chalcopyrite AgInS2 [I-42d], +4.5% shear strain between [100] and [001] by B3LYP → calculated minimum direct band gap 1.682 eV, total energy per atom referenced to zero strain 4.190 meV per atom, τ 1.142 GPa; vs experimental value: unstrained AgInS2 (chalcopyrite, I-42d): band gap = 1.88 eV (300 K, direct)
AlN (aluminium nitride) [F-43m, #216], uniaxially strained by -3% along [110], zero transverse strain by GW (G₀W₀@HSE06) → calculated minimum direct band gap 6.579 eV; vs experimental value: AlN (F-43m): smallest direct gap = 5.93 eV (film, spectroscopic ellipsometry)
SrSi2-type barium silicide, +0.5% uniaxial deformation along [001] by evGW0@r2SCAN (remark: doubtful) → calculated minimum direct band gap 0.318 eV; vs experimental value: BaSi2 (Pnma): smallest direct gap = 1.39 eV (film, 500 nm, 295 K, direct absorption edge from photocurrent spectrum)
ordered Hg0.2Zn0.8Te [I-4m2, #119], at 2 GPa by TM (remark: doubtful: the cell isn't fully relaxed) → calculated minimum direct band gap 1.172 eV
cubic perovskite caesium magnesium chloride, at 1 GPa by r²SCAN → calculated minimum direct band gap 5.337 eV; vs experimental value: CsMgCl3 (P63/mmc) at ambient pressure: band gap = 8.5 eV
ordered In0.5Al0.5BP2 [Pmm2, #25], at 7.5 GPa by r2SCANh → calculated minimum direct band gap 1.058 eV
cubic strontium titanium trioxide, [110], [001] shear strain component = +1.12% by LDA → calculated minimum direct band gap 2.078 eV; vs experimental value: unstrained SrTiO3 (cubic perovskite, Pm-3m): smallest direct gap = 3.75 eV (Γ-Γ)
Be2Cd3S3Te2 [R3m] by r2SCAN+rVV10+SOC → calculated minimum direct band gap 0.178 eV
ordered K0.5Cs0.5MgP [P4mm, #99] by N12-SX → calculated minimum direct band gap 2.205 eV
RbGaIn2Cl6 [R3] by HSE06 → calculated minimum direct band gap 4.060 eV, harmonic average of the effective mass of holes over crystal directions 2.785 m0, C11 14.36 GPa, C12 25.38 GPa, C13 12.20 GPa, C33 3.10 GPa
As1 Bi1 Sr2 Zn1 [Cmc21, #36] by HSEsol → calculated minimum direct band gap 0.848 eV, harmonic average of the effective mass of holes over crystal directions 0.144 m0
ScBa2TaO6 [Amm2] by sX-LDA → calculated minimum direct band gap 2.666 eV; vs experimental value: ScBa2TaO6 (Fm-3m): band gap = 4.66 eV (powder, diffuse reflectance)
Al1 N3 Y2 [Immm, #71], +2.4% equibiaxial strain in (010), other strain components zero by HSE06 → calculated minimum direct band gap 2.363 eV
ordered ZnSe0.5Te0.5 [P3m1, #156], at 1 GPa by RS-DDH → calculated minimum direct band gap 1.507 eV; vs experimental value: ZnSe0.5Te0.5 (alloy, F-43m) at ambient pressure: band gap = 2.12 eV
ordered In0.8Al0.2As0.4P0.6 [Imm2, #44] by Hartree-Fock+SOC → calculated minimum direct band gap 6.987 eV
Na1 O1 Rb1 [F-43m, #216] by HSE06 → calculated minimum direct band gap 3.136 eV, median photon energy hν for optical transitions 8.673 eV
Be1 Cd2 Te3 [P3m1, #156], biaxial ε∥ = +1.2%, (0001) plane by evGW0@r2SCAN → calculated minimum direct band gap 2.193 eV
Al2 As6 Ga5 Sb1 [R3m, #160] by evGW0@r2SCAN → calculated minimum direct band gap 0.938 eV
SnBi4S7 [P-3m1], +1.2% uniaxial strain along [11-20] by LDA (VWN) → calculated minimum direct band gap 0.546 eV
Al3 As1 N1 P1 [P3m1, #156], at 8 GPa by HSE06 → calculated minimum direct band gap 0.241 eV
Al1 In2 N3 [P-3m1, #164] by HSEsol → calculated minimum direct band gap 2.244 eV
hexagonal molybdenum(IV) telluride, at 2 GPa by HSE03 → calculated minimum direct band gap 1.314 eV; vs experimental value: MoTe2 (P63/mmc) at ambient pressure: smallest direct gap = 1.06 eV (spectroscopic ellipsometry)
ordered Sc0.5In0.5N [R-3m, #166], biaxial ε∥ = -1.5%, (0001) plane by WC → calculated minimum direct band gap 1.354 eV
YSH [P63/mmc], on the lattice of CeSH by rev-vdW-DF2+U → calculated minimum direct band gap 1.759 eV